Benchmark for Cs3NdCr3O12 (C2/c)

Volume
- calculated, r²SCAN: 19.14 Å³/atom
- measured: 18.92 Å³/atom (diffraction)